Q: What does r2SCAN0 give for monoclinic boron sulfide?
A: The theoretical band gap is 4.06 eV.
Experimentally, B2S3 (phase not stated) has a band gap of 3.7 eV.

Task: estimate the G0W0 from HSE06 result for scheelite strontium tungstate (with r2SCAN cell and atomic positions).
Answer: theoretical band gap 7.40 eV

Task: estimate the HSE06 result for pyrope (Mg3Al2Si3O12).
Answer: cell parameter a 11.444 angstrom
In the lab, it shows a = 11.459 Å (pyrope).

Q: What does HSEsol give for orthorhombic perovskite samarium scandate?
A: The cell parameter a is 5.721 angstrom, the b-axis lattice constant is 7.892 angstrom and the cell parameter along the c axis is 5.466 angstrom.
Measurements on SmScO3 (Pnma) find a = 5.762, b = 7.967, c = 5.534 Å (diffraction, on the paper's own axes).

Q: What does r2SCAN give for tolbachite (copper(II) chloride) (remark: in its own antiferromagnetic order)?
A: The net magnetic moment μ is 0.00 Bohr magnetons per atom.

Task: estimate the r2SCAN result for 6H-perovskite Ba3MgSb2O9 (remark: of the electrons alone, at long wavelengths).
Answer: Δn 0.0300

Task: estimate the PBEsol result for gadolinium gallium garnet (space group Ia-3d).
Answer: cell parameter a 12.349 angstrom
Experimentally, Gd3Ga5O12 (Ia-3d) has a = 12.383 Å (cubic, single crystal).

Q: What does MS2 give for inverse spinel magnesium indium sulfide (space group Imma)?
A: The modulus of elasticity in shear (isotropic) is 28.1 GPa, the E_iso is 74.9 GPa and the Poisson's ratio (polycrystalline average) is 0.332.

Task: estimate the revTPSS result for dolomite (calcium magnesium carbonate).
Answer: cell parameter a 4.830 angstrom and cell parameter along the c axis 16.045 angstrom
In the lab, it shows a = 4.84, c = 15.95 Å (dolomite).

Task: estimate the LC-ωPBE result for Tl4PbTe3 (space group I4/mcm) (on the r2SCAN+rVV10 structure).
Answer: theoretical direct band gap 3.76 eV
In experiments on Tl4PbTe3 (I4/mcm), the band gap is 0.19 eV (tetragonal, single crystal, ellipsometry / UV-vis diffuse reflectance).

Task: estimate the r2SCAN+D3 result for orthorhombic europium manganite.
Answer: net magnetic moment μ 0.57 Bohr magnetons per atom

Task: estimate the r2SCANh result for chalcopyrite cadmium tin arsenide (space group I-42d).
Answer: cell parameter a 6.127 angstrom and cell parameter along the c axis 11.985 angstrom
When CdSnAs2 (I-42d) is measured, a = 6.099, c = 11.926 Å (chalcopyrite, powder XRD).

Task: estimate the optB86b-vdW result for kagome CsTi3Bi5.
Answer: elastic stiffness constant C33 26.0 GPa, elastic stiffness constant C44 12.7 GPa and elastic stiffness constant C66 25.4 GPa

Task: estimate the BEEF-vdW result for Mg7Si4O14(OH)2 (space group C2).
Answer: theoretical direct band gap 4.48 eV

Task: estimate the MS2 result for C15 YFe2 (space group Fd-3m).
Answer: ΔEf 0.07 eV per atom

Task: estimate the BLYP result for calcium stannate (space group Pnma).
Answer: ΔEf -2.25 eV per atom